DFT results

* Ca2 Ga1 Sc1 Te5 (Cmc2_1), (010) face, terminated by Te over Te, from the bulk band edges: HSE06 hybrid DFT VBM depth below vacuum 5.73 eV
* cotunnite HfO2 (Pnma), oxygen-site carbon, Wyck. 4c, x/a = 0.48, y/b = 0.25, z/c = 0.84: HSE06 hybrid DFT (remark: further charges may be stable) (−1/−2) defect level above the top of the valence band 3.16 eV, (−1/−2) defect level below the bottom of the conduction band 1.82 eV
* Mg2Si (Pnma): r2SCAN meta-GGA ΔE_f -0.12 eV per atom; vs measured: Mg2Si (Fm-3m): formation enthalpy = -0.23 eV/atom
* Rh1 Si1 Te1 (P2_1/c), (100) face, terminated by Te over Rh: r2SCAN meta-GGA γ_surf 0.66 J/m2
* Mn1 Se3 Ti1 (P2_1/m): r2SCAN+rVV10 exfoliation energy per unit area 20.9 meV/Å², energy cost per atom of exfoliating a layer 49 meV atom⁻¹, ionization potential of the 2D sheet 5.69 eV, χ (monolayer) 5.18 eV
* Mg2 N3 V1 (Cmc2_1), nitrogen-site oxygen, Wyckoff site 8b, x = 0.15, y = 0.18, z = 0.58, growth conditions minimizing the defect formation energy: r2SCAN with HSE06 band edges (remark: further charges may be stable) energy of formation for net charge +1 with the electron chemical potential at the VBM -1.31 eV, energy of formation for net charge 0 with the electron chemical potential at the VBM 0.98 eV
* Cs1 F2 N1 O4 S2 (P2_1/c), (010) face, terminated by O over O and SO2, from the bulk band edges: r2SCAN meta-GGA EA 1.53 eV
* Ba2 Fe1 N2 Ni2 (Cmce), (001) face, terminated by Fe over Ba: r2SCAN meta-GGA work function 2.92 eV